According to PBE, NiSi2 (space group Fm-3m) has an average volume per atom of 13 Å3/atom. Experiment gives NiSi2 (Fm-3m) a volume of 13.17 Å³/atom (diffraction). According to LDA, GaAl₅N₄As₂ (space group #157) has an average volume per atom of 14 Å3/atom. According to MACE-MPA-0 (machine-learned potential), Sc₂O₃ (space group #12) has an average volume per atom of 12 Å3/atom. In experiments on Sc2O3 (Ia-3), the volume is 11.80 Å³/atom (diffraction). At the PBEsol level, rock-salt ScAs shows an average volume per atom of 20 Å3/atom. Experimentally, ScAs (Fm-3m) has a volume of 20.39 Å³/atom (diffraction). According to rev-vdW-DF2, TlGaSeTe (space group R3m) has an average volume per atom of 31 Å3/atom. According to PET-OMat-S (machine-learned potential), Nb₂AsP (space group #44) has an average volume per atom of 17 Å3/atom. At the PBE level, La₄Te₃SO₄ (space group #8) shows an average volume per atom of 23 Å3/atom. At the rev-vdW-DF2 level, PtHfS₂Se₂ (space group #6) shows an average volume per atom of 22 Å3/atom. At the r²SCAN level, NbTa₅N₆ (space group #189) shows an average volume per atom of 11 Å3/atom. According to PBEsol, Tl2BiAsCl8 (space group Immm) has an average volume per atom of 32 Å3/atom. According to PET-OMat-S (machine-learned potential), B31 MnP has an average volume per atom of 12 Å3/atom. Measurements on it find a volume of 12.34 Å³/atom (diffraction). According to PBE, Sn₄Pd (space group #68) has an average volume per atom of 25 Å3/atom. Experiment gives it a volume of 23.55 Å³/atom (diffraction). At the PBEsol level, BAlN₂ (space group #156) shows an average volume per atom of 8 Å3/atom. According to PET-MAD-S 1.6 (machine-learned potential), sulvanite-type NbCu₃Se₄ has an average volume per atom of 23 Å3/atom. At the rev-vdW-DF2 level, CuAu-ordered Ga2SbAs (space group P-4m2) shows an average volume per atom of 27 Å3/atom. According to PET-OMat-S (machine-learned potential), η-Sn₄Au (space group #68) has an average volume per atom of 26 Å3/atom. Measurements on Sn4Au (Aea2) find a volume of 24.84 Å³/atom (diffraction). According to PBEsol, ZrHf5C3N3 (space group Cm) has an average volume per atom of 12 Å3/atom. According to PET-OMat-S+D3(BJ) (machine-learned potential), chalcopyrite InAgS₂ has an average volume per atom of 24 Å3/atom. Experimentally, it has a volume of 24.16 Å³/atom (diffraction). According to PBE, W3Mo2 (space group Fmmm) has an average volume per atom of 16 Å3/atom. At the LDA level, GeSSe (space group #7) shows an average volume per atom of 24 Å3/atom. At the PET-MAD-S 1.6 (machine-learned potential) level, BiIn₄P₃ (space group #107) shows an average volume per atom of 26 Å3/atom. At the PET-OMat-S (machine-learned potential) level, B31 NiSi shows an average volume per atom of 12 Å3/atom. As measured, NiSi (Pnma) has a volume of 12.09 Å³/atom (diffraction). At the SevenNet-0+D3(BJ) (machine-learned potential) level, As₂Se₃ (space group #14) shows an average volume per atom of 23 Å3/atom. Experimentally, it has a volume of 25.93 Å³/atom (diffraction). At the PET-OMat-S (machine-learned potential) level, Ga₃In₃P₅Sb (space group #6) shows an average volume per atom of 25 Å3/atom.